Simulation summary

DFT (PBE) predicts that SnGe5N8 [F-43m] (-1.6% uniaxial strain along [001]) has an atomic volume of 10.8 A^3/atom.
DFT (PBE) gives lithium calcium silicide (Li₂CaSi) [Pm3̄m] an atomic volume of 20.2 A^3/atom.
DFT (PBEsol) predicts that Y3TaO7 [C2221] (-3% biaxial strain in the (001) plane) has an atomic volume of 12.6 A^3/atom. Experiment gives unstrained Y3TaO7 (C2221) a volume of 13.17 Å³/atom (diffraction).
DFT (PBE) gives intermetallic Sc₆Co₇Al₁₆ [Fm3̄m] a formation energy from the elements of -0.57 eV per atom.
DFT (PBEsol) predicts that Heusler LiAg₂Sn has a calculated E_gap of 0.00 eV.
rSCAN predicts that intermetallic Ag₃AuCu₂Sn₂ [Amm2] (-0.75% biaxial strain in the (001) plane) (remark: doubtful) has a strain energy Es of 0.394 meV atom⁻¹.
DFT-LDA gives C1 N2 Zr3 [C2/m] (C2/m order with 44% unlike pairs) a density of states within about 0.4 eV of the Fermi energy of 0.290 states/eV per atom.
DFT-LDA predicts that strontium hafnium tantalum oxide (Sr₂HfTaO₆) [C2/m] has a calculated E_gap of 0.00 eV.
DFT (PBE) gives manganese vanadium oxide (MnVO₃) [R3̄] a volumetric mass density of 4.955 g/cm^3, an avg. NN distance rNN of 1.916 Å, an a-axis length of 5.020 Å, a c-axis length of 14.18 Å and an average V-site bond length (6 nearest neighbors) of 1.968 Å.
AM05 gives calcium strontium tin oxide (CaSrSn₂O₆) [P4/mmm] (at 3 GPa) a calculated E_gap of 1.17 eV.
MACE-MPA-0 (machine-learned potential) gives barium tin hafnium oxide (Ba₃SnHf₂O₉) [P4/mmm] a formation energy from the elements of -3.13 eV per atom.
PBEsol+U predicts that sodium lanthanum titanium oxide (NaLaTi₂O₆) [I4̄2m] (-1.2% biaxial strain in the (001) plane) has a calculated lowest direct bandgap of 2.474 eV.